DFT results

According to r2SCAN, a (110)-oriented surface of orthorhombic PtSe₄Sn (#74) (5.4 Å thick film) has a CBM depth below vacuum of 5.27 eV. At the PBE+D3(BJ) level, SnMoS4 (P21/m) shows an average distance from S to its 3 nearest neighbors of 2.499 Å. At the PBE level, monoclinic As₂Mn₃ (#12) shows an electronic DOS in a window of about ±0.4 eV centered on the Fermi energy of 0.899 states/eV per atom, a degree of spin polarisation around EF of -9.65 % and a maximum site-projected spin moment of 2.899 μ_B. Measurements on it find an ordered moment of 4.48 μB (for Mn, give or take 0.13, the largest of four Mn sites, at 3 K, by neutron diffraction, on a powder). At the PBE level, Sb_Ge (site 1 of 2) in monoclinic GeN₄Si₂ (#6) (1 in every 4 substituted) shows a total magnetization of the cell of 0.958 μ_B and a maximum site-projected spin moment of 0.180 μ_B. According to r²SCAN+rVV10, neutral V_Ga (site 5 of 5) in trigonal ordered Ga₀.₆₂₅Al₀.₃₇₅N (#156) (48-site supercell, all Δμ = 0 relative to the elemental phases) has a formation energy E_f of 7.58 eV. At the r²SCAN+rVV10 level, tetragonal Au₄KSn₂ (#140) shows an electronic DOS in a window of about ±0.4 eV centered on the Fermi energy of 0.336 states/eV per atom. According to r²SCAN+D3(BJ), a sheet of CdI2-type magnesium iodide (2-layer-thick film) (remark: doubtful: the result may have an error that comes from the set-up or the analysis) has an average electron effective mass of 0.40 m_e. According to SCAN, neutral V_Mg in hexagonal Ga₃Mg (#194) (cell size N_atoms = 24) (remark: doubtful) has an electronic DOS in a window of about ±0.4 eV centered on the Fermi energy of 0.393 states/eV per atom. According to revPBE+D3(BJ), the (010) surface of Ba2Bi3 (Immm) (7.8 Å film) (remark: doubtful: it includes the strain energy of another functional's geometry) has a surface energy of 0.75 J m-2. According to r2SCAN, a (101̄0)-oriented surface of layered hexagonal aluminum nitride (11.4 Å thick film) has a surface energy of 2.09 J m-2. At the r2SCAN level, neutral V_Li (site 1 of 4) in monoclinic Li₄Mn₃Nb₃O₁₆Te₂ (#8) (cell size N_atoms = 28) (remark: not the ground state) shows an average outward relaxation of the first-neighbor shell around the defect of 0.139 Å and a largest host-atom relaxation distance of 0.192 Å. According to r²SCAN+D3(BJ), As_S in hexagonal MoS₂Se₂Ta (#187) (1 in every 8 substituted) has an electronic DOS in a window of about ±0.4 eV centered on the Fermi energy of 0.364 states/eV per atom. According to PBEsol, Ba substituting for La in LaMnSi2 (Cmcm) (under -1% of biaxial strain in the (010) plane, 1 in 8) has an electronic DOS in a window of about ±0.4 eV centered on the Fermi energy of 0.511 states/eV per atom, a degree of spin polarisation around EF of -17.76 %, a total magnetization of the cell of 14.54 μ_B and a maximum site-projected spin moment of 1.837 μ_B. According to PET-OMAD-S (machine-learned potential), the (001) surface of Ge (P43212) (8.8 Å film, hydrogen-capped) has a surface energy referenced to the bulk and molecular H₂ of 0.440 J m-2. According to r2SCAN, C (P43212) has a density ρ of 3.547 g/cm³, an average nearest-neighbour interatomic distance of 1.571 Å, a cell parameter a of 3.799 Å, a unit-cell parameter c of 4.676 Å and an average distance from C to its 4 nearest neighbors of 1.584 Å. In the lab, C (hexagonal (graphite), P63/mmc) shows a density of 2.25 g/cm³. At the BLYP level, monoclinic Cd₄MgSe₆Zn (#6) (remark: doubtful: it includes the strain energy of another functional's geometry) shows an E_f of -0.79 eV per atom. According to r2SCAN, Zn_Li in rocksalt lithium chloride (1 in every 27 substituted) has a ΔE_sub of 4.11 eV. At the PBE+D3(BJ) level, a (101̄0)-oriented surface of wurtzite gallium arsenide (#186) (10.4 Å thick film) shows a CBM depth below vacuum of 3.91 eV. In the lab, GaAs (F-43m) shows an electron affinity of 4.07 eV (p-type). According to MACE-MPA-0 (machine-learned potential), orthorhombic ordered Ba₀.₅Sr₀.₅Zr₀.₅Ti₀.₅O₃ (#25) has a bulk modulus K of 126 GPa. According to RPBE, the (001) surface of rock-salt HfN (Fm-3m) (4.5 Å film) has a work function of 1.92 eV. Experiment gives HfN (Fm-3m) a work function of 3.7 eV. According to GFN1-xTB (tight binding), orthorhombic Mo₂NbS₈W (#25) has an electronic DOS in a window of about ±0.4 eV centered on the Fermi energy of 0.317 states/eV per atom, a polycrystalline shear modulus in the Voigt-Reuss-Hill approximation of 24.75 GPa, a Young's modulus (Voigt–Reuss–Hill average) of 64.53 GPa and a highest phonon frequency at q = 0 for the cell used in the calculation of 426.1 cm^-1. According to PBE, Co4HfZrSiGe3 (Amm2) has an E_f of -0.48 eV per atom. At the LDA level, a (001)-oriented surface of monoclinic GeNiPdSi (#11) (18.0 Å thick film) (remark: doubtful: it includes the strain energy of another functional's geometry) shows a surface energy of 1.56 J m-2. At the PBE level, P_O (3-fold site) in rhombohedral LaO₆RuSc₂ (#146) (1 in every 24 substituted) shows a computed max. energy gap near EF of 0.877 eV and a computed energy of the lowest unoccupied state relative to the highest occupied state of 0.021 eV.